Simulation summary

| Formula | Space group | System | Functional | Remark | Result | lab value |
|---|---|---|---|---|---|---|
| iridium(III) sulfide(010) surface | Pbcn | film 6.0 angstroms in thickness | r²SCAN | - | average nearest-neighbor distance 2.292 angstrom; slab thickness between the outermost nuclei 5.376 angstrom; minimum distance between any two atoms 2.252 angstrom | - |
| Ta3W2N5 | Amm2 | neutral Ta antisite on the W site (site 1 of 2), 50-atom host supercell | r2SCAN+SOC | - | electronic density of states near the Fermi level (within about 0.4 eV) 0.309 states/eV per atom | - |
| cadmium metagermanate perovskite | Pnma | - | HSE06 | - | theoretical direct band gap 2.989 eV | - |
| IrRhCo2 | I-4m2 | Ni substituting for Rh, 1 in 9 | r²SCAN | - | electronic density of states near the Fermi level (within about 0.4 eV) 1.090 states/eV per atom; DOS spin polarization near E_F -17.20 %; net spin magnetization integrated over the cell 41.05 μB; maximum spin magnetic moment on a single atom 2.006 μB | - |
| Ni5GeSi | P4/mmm | substitutional Al impurity at the Ge site, 1 out of 4 | LDA | doubtful: it includes the strain energy of another functional's geometry | substitution energy E_sub -0.73 eV | - |
| In2Al2PAs3 | P-4m2 | substitutional Si impurity at the P site, 1 out of 4 | r²SCAN | - | lattice parameter a 4.113 angstrom; c 11.83 angstrom; mean dopant–neighbour distance over the 4 closest atoms 2.565 angstrom; relative change in mean atomic volume 0.460 % | - |
| Ba4PoI4 | C2/m | - | PBEsol | - | electronic density of states near the Fermi level (within about 0.2 eV) 0.432 states/eV per atom | - |
| In7Sn5 | Pmm2 | - | r²SCAN | - | electronic density of states near the Fermi level (within about 0.4 eV) 0.439 states/eV per atom | - |
| magnesium germanium nitride(010) surface | P21/c | film 9.8 angstroms in thickness | HSE12 | - | theoretical bandgap 3.84 eV | MgGeN2 (Pna21): band gap 4.28 eV (film, optical transmittance) |
| Ba3In3Ga2 | P63/mmc | neutral N interstitial, 32-atom cell | HISS | - | electronic density of states near the Fermi level (within about 0.4 eV) 0.365 states/eV per atom | - |
| C11b Cr2Al | I4/mmm | substitutional Zr impurity at the Cr site, 1 out of 18 | PBEsol | - | electronic density of states near the Fermi level (within about 0.4 eV) 0.796 states/eV per atom | - |
| Pb5Cd2Se2Te5 | Cm | substitutional Sb impurity at the Te site (site 4 of 5), 1 out of 15 | LDA | doubtful | net spin magnetization integrated over the cell 0.018 μB; maximum spin magnetic moment on a single atom 0.002 μB | - |
| Pt12GaSn3 | P4/mmm | neutral Ga antisite on the Sn site (site 2 of 2), 32-atom supercell, referenced to the pure elements | PBEsol | - | defect formation enthalpy ΔH_f -0.15 eV | - |
| La2Pd3TiGe4 | C222 | - | r²SCAN | - | electronic density of states near the Fermi level (within about 0.4 eV) 0.456 states/eV per atom | - |
| Nb2RhAu2 | Immm | (110) surface, 9.3 Å film | r2SCAN+SOC | - | electronic density of states near the Fermi level (within about 0.2 eV) 0.818 states/eV per atom | - |
| ZrTiZnGa | I-4m2 | - | PBEsol | - | E_f -0.41 eV per atom | - |
| Nb3WMo2 | - | (001) slab, thickness ≈ 14 Å, indexed as {110} in the underlying cubic cell, Ta substituted for the outermost Mo | MS0 | - | electronic density of states near the Fermi level (within about 0.2 eV) 0.775 states/eV per atom | - |
| Ba2V3O9 | P21 | substitutional Y impurity at the vanadium site (site 1 of 3), 1 out of 6 | PBEsol | - | net spin magnetization integrated over the cell 0.000 μB; maximum spin magnetic moment on a single atom 0.000 μB | - |
| TaNb4Se2S2 | C2/m | (001) surface, 13.9 Å film | r²SCAN | - | vacuum work function 4.13 eV | - |
| VP4 | - | (001) film, about 8 Å thick, with Sb for the outermost P | PBEsol+DMFT | - | maximum PM-phase persistent d-shell moment 0.728 μB; maximum short-time (τ = 0) d-shell moment 2.004 μB; quasiparticle mass enhancement factor m*/m_b 1.621 | - |
| Tl2ZrSe3 | P21/m | (010) surface, 8.0 Å film | mBEEF | - | ionisation energy 5.74 eV | - |
| ScHf2Zr4 | R-3m | - | MS1 | - | theoretical bandgap 0.00 eV | - |
| Ru3PtAl4 | R-3m | (11-20) surface, 8.4 Å film | HSE06 | - | vacuum work function 4.73 eV | - |
| BaPd2Zn2 | Fmmm | - | r2SCAN+SOC | - | electronic density of states near the Fermi level (within about 0.4 eV) 0.355 states/eV per atom | - |